- rock-salt sodium fluoride: optB88-vdW (remark: without LO-TO splitting) top zone-centre optical mode 254 1/cm; vs experiment: highest zone-centre phonon 250.5 cm⁻¹
- cobalt triantimonide skutterudite: RPBE (remark: without LO-TO splitting) top zone-centre optical mode 249 1/cm; vs experiment: highest zone-centre phonon 275 cm⁻¹ (skutterudite, highest infrared-active F_u mode, far-infrared spectroscopy)
- Na2Ti3O7 (sodium trititanate) (P21/m, No. 11): PBE+D3 (remark: without LO-TO splitting) top zone-centre optical mode 891 1/cm
- Nb2CAs MAX phase: r2SCAN0 (remark: without LO-TO splitting) top zone-centre optical mode 624 1/cm
- xenotime thulium orthophosphate: LAK (remark: without LO-TO splitting) top zone-centre optical mode 1063 1/cm; vs experiment: highest zone-centre phonon 1065 cm⁻¹ (single crystal, 295 K, polarised Raman scattering)
- chalcopyrite AgGaS2 (I-42d): OFR2 (remark: without LO-TO splitting) top zone-centre optical mode 355 1/cm; vs experiment: highest zone-centre phonon 368.3 cm⁻¹ (E(TO) mode)
- wurtzite cadmium sulphide (P63mc, No. 186): rev-vdW-DF2 (remark: without LO-TO splitting) top zone-centre optical mode 288 1/cm; vs experiment: CdS (F-43m): highest zone-centre phonon 246 cm⁻¹ (film, 4.1 nm, 100 K, in situ resonant Raman)
- rock-salt barium monoxide (Fm-3m, No. 225): r2SCAN+rVV10 (remark: without LO-TO splitting) top zone-centre optical mode 113 1/cm; vs experiment: highest zone-centre phonon 146 cm⁻¹ (infrared TO mode)